First-principles data

## SrEuSi4 [I-4m2]
r²SCAN results
volume: 21.7 Å³/atom

## Ti2AgLi [P4mm]
GGA-PBE results
computed band gap: 0.00 eV

## MoTeSe [R3m]
DFT-LDA results
remark: doubtful: it includes the strain energy of another functional's geometry
energy of formation: -0.47 eV/atom

## ZnCdTe2 [P3m1], 1 + 1 superlattice
GLLB-SC results
mean electron mass: 0.08 m_e

## CoRhNi2Cu2 [P3m1], 2 + 2 superlattice
GGA-PBEsol results
volume: 11.4 Å³/atom

## SnGeS2 [Cmc21]
GW (G0W0@PBEsol) results
computed band gap: 0.84 eV

## CsSnIBr2 [P4/mmm]
r²SCAN results
mean electron mass: 0.09 m_e

## Al2SbAs [P-4m2], 1 + 1 superlattice
HSE06@PBE results
computed band gap: 1.31 eV

## HfCl4 [P2/c]
r²SCAN+D3(BJ) results
remark: doubtful
hole mass (harmonic mean over directions): 1.720 m_e

## Mg3Zn3S2Se4 [P-4m2], 1 + 1 superlattice
PET-OMat-S (machine-learned potential) results
energy of formation: -1.01 eV/atom

## Ni4SiGe3 [Pm]
GGA-PBE results
density of states within about 0.4 eV of the Fermi level: 0.326 states/eV per atom

## cadmium chloride, sheet
MS2 results
electron affinity: 3.80 eV

## ZnPbHg2S2Te2 [P3m1], 1 + 1 superlattice
GGA-PBE results
energy of formation: -0.23 eV/atom

## TiPdPtNiSi4 [Pm], 2 + 2 superlattice
WC results
remark: doubtful: it includes the strain energy of another functional's geometry
energy of formation: -0.53 eV/atom

## CoPtNi4Cu2 [P3m1], 1 + 1 superlattice
GGA-PBEsol results
density of states within about 0.4 eV of the Fermi level: 1.223 states/eV per atom
spin polarisation near the Fermi level: -58.54 %
largest spin moment on one atom: 1.707 μB

## hafnium diselenide, sheet, two layers, turned 180°, Se over Hf
GGA-PBE results
remark: doubtful
electron affinity: 5.04 eV

## LaLuY2O6 [P3m1], 1 + 1 superlattice
GGA-PBE results
energy of formation: -3.50 eV/atom

## MgPtHgSi [P63mc]
PET-OMAD-S (machine-learned potential) results
volume: 17.5 Å³/atom

## CuPt-ordered GaAlAs2
GGA-PBE results
computed band gap: 0.68 eV

## face-centered cubic cobalt
rSCAN results
density of states within about 0.4 eV of the Fermi level: 0.746 states/eV per atom
spin polarisation near the Fermi level: -66.03 %
largest spin moment on one atom: 1.887 μB
experiment: Co (cubic close-packed (fcc), nanocrystalline, Fm-3m): ordered moment = 1.8 μB (film, 21.6 nm, for Co, 300 K, SQUID magnetometry)

## InGaS2, sheet, two layers, parallel, S over a hollow
r²SCAN+D3(BJ) results
remark: doubtful
ionization energy: 6.64 eV

## FeTeS [Pmn21]
GGA-PBEsol results
volume: 16.7 Å³/atom

## Si2CGe [Pmn21]
PET-OMat-S (machine-learned potential) results
volume: 15.7 Å³/atom

## ZrS2, sheet, two layers, turned 180°, S over S
rSCAN results
electron affinity: 5.51 eV

## HfZrNb2N4 [Pmc21], 2 + 2 superlattice
GGA-PBE results
mean distance from Hf to its 6 nearest neighbours: 2.269 Å

## MoWO6 [P4mm], 1 + 1 superlattice
r²SCAN results
energy of formation: -2.17 eV/atom

## Tl2Al2SSe3 [P3m1]
PBE+D3(BJ) results
density: 5.796 g/cm³
mean distance to the nearest neighbour: 2.557 Å
lattice constant a: 3.872 Å
lattice constant c: 16.14 Å
mean distance from Al to its 4 nearest neighbours: 2.517 Å

## Li2Mg2BiAs [P21/m], 4 + 4 superlattice
r²SCAN+rVV10 results
remark: doubtful: it includes the strain energy of another functional's geometry
energy of formation: -0.59 eV/atom

## Ti3AlC [Pm-3m]
GGA-PBEsol results
density of states within about 0.4 eV of the Fermi level: 0.643 states/eV per atom

## Al2PbGeI2, sheet, two layers, parallel, I over Al
DFT-LDA results
computed band gap: 0.00 eV

## SrPbPI, sheet, two layers, parallel, Pb over I
rev-vdW-DF2 results
remark: doubtful
work function: 6.20 eV

## VSSe, sheet, two layers, turned 180°, Se over V
PBE+D3(BJ) results
remark: doubtful
work function: 5.49 eV